First-principles data

formula & symmetry & system & functional & remark & result & experiment \\
\hline
LaHfP2 & R-3m & - & r2SCAN & - & phonon-limited basal-plane resistivity at 300 K 18.53 μΩ-cm; phonon-induced electrical resistivity in the c direction at 300 K 19.72 μΩ-cm; λep 0.321; electronic mean free path ℓ at 300 K 8.765 nm & - \\
AlSH & P-6m2 & - & TM & - & volume 10.8 Å^3/atom & - \\
YNiB2 & Amm2 & - & OFR2 & - & volume 13.5 Å^3/atom & - \\
SrAu2CuGe & Imm2 & - & PBEsol & - & volume 20.3 Å^3/atom & - \\
Zn9Al2Ga & P-1 & - & PBEsol & - & volume 14.9 Å^3/atom & - \\
RbFeO6Cl & P312 & - & AM05 & doubtful: the gap is so narrow that the bands may be crossed or inverted & computed electronic band gap 0.11 eV & - \\
Fe5Al4Si & P4/mmm & +3% (110) biaxial strain & PBEsol & - & net magnetization 0.26 μB per atom & - \\
V2WC2 & R3m & - & PBEsol & - & elastic stiffness coefficient c33 461.5 GPa; elastic stiffness coefficient c44 139.6 GPa; direction-averaged ωp 5.255 eV; bare in-plane plasma frequency ωp,ab 4.862 eV; c-axis unscreened plasma energy 5.965 eV; orientation-averaged ρλ product 7.498 10⁻¹⁶ Ω m² & - \\
Cs2Ca2AsSb & P4mm & - & PET-OMAD-S (machine-learned potential) & - & elastic stiffness coefficient c44 7.10 GPa; VRH Poisson's ratio 0.269; vL (polycrystal) 2.940 km/s; S-wave velocity of the polycrystalline material 1.654 km/s; Debye temperature from elastic wave velocities 162.0 K & - \\
alpha-Si3N4 & P31c & - & PET-OMat-S+D3(BJ) (machine-learned potential) & - & volume 10.5 Å^3/atom & volume 10.49 Å³/atom (diffraction) \\
TaIr3 & P63/mmc & - & r2SCAN & - & volume 14.8 Å^3/atom & TaIr3 (Pm-3m): volume 14.67 Å³/atom (diffraction) \\
BaGa5 & P6/mmm & - & PBEsol & - & ρλ along the c-axis 26.25 10⁻¹⁶ Ω m² & - \\